Simulation summary

ordered K0.25Na0.25Li0.5BeP (#12) by DFT-r2SCAN => volume per atom 16.5 Å³ per atom
Sn4RuIr3La2Ca2 (#42) by PET-MAD-S 1.6 (machine-learned potential) => ΔH_f -0.64 eV/atom
In2Sc3YN6 (#10) by r2SCAN+SOC => hole effective mass (harmonic mean over directions) 0.387 m₀
SnSe (#156) by DFT (LDA) (remark: doubtful: it relaxed to a cell whose proportions differ from the given one's by over 8%; without LO-TO splitting) => highest phonon wavenumber at q = 0 (without LO–TO splitting) 163 cm-1
MgAlIn2 (I-4m2), -3% biaxial strain in the (001) plane by MACE-MPA-0 (machine-learned potential) => E_strain 6.775 meV per atom, half-trace of the in-plane stress tensor (compression negative) -1.668 GPa
MoZrSe4 (#59) by r2SCAN+rVV10 => lowest zone-centre optic mode frequency (negative when imaginary) 18.65 cm-1
VNbSi (#129) by OFR2 => calculated bandgap energy 0.00 eV
Al4N3P (I-42m), on the lattice of Ga4N3P by DFT-r2SCAN => mean NN distance 2.012 Å, mean bond length between the Al site and its 4 nearest neighbours 2.063 Å
CoRhBaP2 (#119) by DFT-HSE06 => volume per atom 18.3 Å³ per atom
AlIn2P2As (#119) by DFT-PBEsol => average electron effective mass 0.08 m₀
HfSnGe2O8 (P2/m) by HLE16 => calculated bandgap energy 1.81 eV
Hg4PbTe3Se2 (#12) by PET-MAD-S 1.6 (machine-learned potential) (remark: without LO-TO splitting) => highest phonon wavenumber at q = 0 (without LO–TO splitting) 144 cm-1
ScRb2Cl5 (#123) by DFT-r2SCAN (remark: doubtful) => hole effective mass (harmonic mean over directions) 1.616 m₀
Ba2CuSi (R3m), on the lattice of Ba2PtSi by DFT-PBEsol => ρ_ab (phonon-limited, 300 K) 76.44 micro-ohm cm, phonon resistivity ρ_ph parallel to c at T = 300 K 107.8 micro-ohm cm, electron-phonon coupling constant λ 0.573, mean free path l_e of conduction electrons at 300 K 4.213 nm
CdZn4S4Se (R3m) by vdW-DF3-opt2 (remark: doubtful: it includes the strain energy of another functional's geometry) => ΔH_f -0.78 eV/atom
Cu5Ti (#65), on the lattice of TiPt5 by vdW-DF-C09 => density of states within about 0.2 eV of the Fermi energy 0.896 states/eV per atom
AgNCO (#11) by rVV10 => volume per atom 15.0 Å³ per atom; vs observed: volume = 14.89 Å³/atom (diffraction)
AuGaSn (F-43m) by DFT-r2SCAN => elastic constant C44 13.20 GPa, Poisson's ratio ν_H in the Hill approximation 0.422, polycrystalline longitudinal sound velocity 3.156 km s⁻¹, polycrystalline transverse sound velocity 1.161 km s⁻¹, θ_D from elastic constants 139.8 K
Sn2AgMgSr (#119), +3% uniaxial strain along [001], other dimensions held by AM05 => density of states within about 0.2 eV of the Fermi energy 0.226 states/eV per atom, E_strain 6.569 meV per atom, σ (uniaxial, tension positive) 2.526 GPa
Al3CuTi4 (#123) by DFT (LDA) => density of states within about 0.2 eV of the Fermi energy 0.834 states/eV per atom
Lu4Se3O4 (#38) by DFT-HSE06 (remark: doubtful: the k-mesh, or the interpolation on it, may be too coarse) => calculated bandgap energy 1.56 eV
PtAg5 (#47) by HSE12s => volume per atom 17.2 Å³ per atom
RbIF (#139), on the lattice of CsIF by DFT-r2SCAN (remark: without LO-TO splitting) => highest phonon wavenumber at q = 0 (without LO–TO splitting) 236 cm-1
BiAsS (#12), at 1 GPa by rVV10 (remark: doubtful) => density of states within about 0.2 eV of the Fermi energy 0.071 states/eV per atom